Calculated properties

We ran PBEsol on orthorhombic Fe₃RuCo₂Ni₂ (Fmm2, orthorhombic) and found that its V/N is 10.9 Å³ per atom.

When P substituting for N in Zr5Ge3N (P63/mcm) (1 in 4) is calculated with r2SCAN, the substitutional energy is 1.50 eV.

When tetragonal TiIr₂Ga (P4/mmm, tetragonal) is calculated with r2SCAN, the density of states within about 0.4 eV of the Fermi energy is 0.456 states/eV per atom.

As measured, NiMoO4 (P2/c) has a band gap of 1.7 eV (polycrystal, 295 K, optical reflectance edge). When wolframite-type nickel(II) molybdate is calculated with GW (G₀W₀@r2SCAN) (remark: not the ground state), the theoretical width of the largest electronic gap close to E_F is 2.262 eV and the theoretical energy gap between occupied and unoccupied states is 2.262 eV.

When the (112̄0) surface of trigonal Al₂BPAs₂ (P3m1, trigonal) (film 5.6 angstroms in thickness) is calculated with HSE06, the theoretical energy band gap is 0.84 eV.

When the (110) surface of tetragonal Hf₃RuZn₂ (P4/mmm, tetragonal) (film 6.9 angstroms in thickness) is calculated with MACE-MPA-0 (machine-learned potential), the surface formation energy is 1.69 J/m2.

We ran HSE06 on the (110) surface of tetragonal Ti₃NbFe₂ (P4/mmm, tetragonal) (film 10.4 angstroms in thickness) and found that its WF is 4.32 eV.

When the (001) surface of orthorhombic HfAuIn (Cmcm, orthorhombic) (film 5.1 angstroms in thickness) is calculated with r2SCAN, the average nearest-neighbor distance ⟨d_NN⟩ is 2.840 Å, the extent of the slab's atomic coordinates along the surface normal is 4.081 Å and the shortest interatomic distance is 2.748 Å.

We ran HSE06 on the (100) surface of tetragonal MgBeSn₂As₄ (I4̄, tetragonal) (film 8.7 angstroms in thickness) and found that its VBM depth below vacuum is 4.80 eV.

When rhombohedral La₈GeSe₄S₃ (R3̄m, rhombohedral) is calculated with HSE06, the ΔH_f is -2.15 eV/atom.

We ran PBEsol on CsTlF2 (C2/m) and found that its V/N is 24.2 Å³ per atom.

We ran r2SCAN on Cu substituting for Ti in TiS (P-6m2) (1 in 18) and found that its substitutional energy is 3.62 eV.

When the (101̄0) surface of fully lithiated graphite (LiC₆) (film 3.7 angstroms in thickness) is calculated with LDA, the density of states within about 0.2 eV of the Fermi energy is 0.185 states/eV per atom.

We ran BEEF-vdW on tetragonal Co₂Cu₂Al (I4/mmm, tetragonal) (remark: doubtful: it includes the strain energy of another functional's geometry) and found that its ΔH_f is -0.05 eV/atom.

We ran rVV10 on substitutional Si (Si(C)) (site 1 of 2) in rhombohedral carbon (R3̄m, rhombohedral) (substituted fraction x = 1/64) (remark: doubtful) and found that its substitutional energy is 4.00 eV.

We ran PBEsol on a slab cut parallel to the (112̄0) plane of Sm₂CN₂O₂ (~10 Å thick, outermost Sm replaced by Y) and found that its WF is 4.00 eV.